Calculated properties

B6P4SbAs (space group C222, #21) was studied in GGA-PBEsol (remark: doubtful), where its static relative permittivity equals 10.2.
Ag2BrCl (space group P4/mmm, #123) was studied in GGA-PBE, where its static relative permittivity equals 19.5.
Within GGA-PBE, Cs2Se3 (space group Cmc2_1, #36) (remark: doubtful) is found to have a static relative permittivity of 8.6.
rutile HfO2 was studied in GGA-PBE, where its static relative permittivity equals 28.4. In experiments on HfO2 (phase not stated), the static permittivity is 25 (298 K).
Within LDA, AlBP2 (space group P-4m2, #115) (remark: doubtful) is found to have a static relative permittivity of 11.3.
CdInGaSe4 (space group I-4) was studied in GGA-PBEsol (remark: doubtful), where its static relative permittivity equals 11.6.
HfZrO4 (space group I4_1/a, #88) was studied in GGA-PBEsol (remark: doubtful), where its static relative permittivity equals 55.8. In experiments on Hf0.5Zr0.5O2 (orthorhombic Pca2_1 (ferroelectric), Pca21), the static permittivity is 32 (film, 10 nm, 300 K, capacitance-electric field measurement).
Within GGA-PBE, Hf2TiSiO8 (space group I-4m2, #119) is found to have a static relative permittivity of 18.1.
GaP was studied in GGA-PBEsol, where its static relative permittivity equals 12.7. When it is measured, the static permittivity is 11.1 (zincblende, 300 K).
ZnSnO3 (space group C2/m) was studied in GGA-PBEsol, where its static relative permittivity equals 10.6.
Within r2SCAN+D3(BJ), Sc3In2GaN6 (space group R3, #146) is found to have a static relative permittivity of 12.5.
Within GGA-PBE, VCoSi (space group F-43m, #216) (remark: doubtful) is found to have a static relative permittivity of 43.6.
Within GGA-PBEsol, ZrGe2Si3O12 (space group P1, #1) is found to have a static relative permittivity of 5.8.
Within GGA-PBE, AlGa3O6 (space group R3, #146) is found to have a static relative permittivity of 14.8.
Within GGA-PBEsol, AlGaO3 (space group R3c, #161) is found to have a static relative permittivity of 12.6.
NaCl-type SrTe was studied in GGA-PBE, where its static relative permittivity equals 11.8.
SiGe5N8 (space group R-3m, #166) was studied in GGA-PBEsol, where its static relative permittivity equals 14.9.
Within GGA-PBEsol, Ba4TeS3 (space group Pm-3m, #221) is found to have a static relative permittivity of 18.9.
K2AuAs (space group Cmcm, #63) was studied in GGA-PBEsol (remark: doubtful), where its static relative permittivity equals 13.2.
defect chalcopyrite ZnGa2Se4 (space group I-4) was studied in r²SCAN, where its static relative permittivity equals 9.8.
chalcopyrite ZnSiAs2 (space group I-42d, #122) was studied in GGA-PBEsol (remark: doubtful), where its static relative permittivity equals 14.6.
Within GGA-PBEsol, Zn3SeTe2 (space group P3m1, #156) (remark: doubtful) is found to have a static relative permittivity of 11.8.
Within GGA-PBE, rhombohedral LaAlO3 (space group R-3c, #167) is found to have a static relative permittivity of 29.4. In experiments on it, the static permittivity is 24 (single crystal, 300 K, at 10 GHz).
Within PBE+D3(BJ), HfCl4 (space group P2/c, #13) is found to have a static relative permittivity of 5.6.
Within GGA-PBE, TiGeSi2N4O2 (space group P1, #1) is found to have a static relative permittivity of 8.0.
Within GGA-PBE, Y2Sc3In3N8 (space group Cmm2) (remark: doubtful) is found to have a static relative permittivity of 70.5.
Sn3Ge2SiN8 (space group Pm, #6) was studied in GGA-PBEsol (remark: doubtful), where its static relative permittivity equals 15.0.
Within GGA-PBEsol, Ba2ZrPbO6 (space group I4/m) is found to have a static relative permittivity of 31.2.
Within GGA-PBEsol, AlGaB2N4 (space group Amm2, #38) is found to have a static relative permittivity of 10.4.
Within GGA-PBEsol, CsKSe (space group F-43m, #216) is found to have a static relative permittivity of 6.8.
Within GGA-PBEsol, Sc3InAlN5 (space group R3m, #160) (remark: doubtful) is found to have a static relative permittivity of 41.8.
Li4ZnCd3P4 (space group P-43m, #215) was studied in GGA-PBE (remark: doubtful), where its static relative permittivity equals 19.4.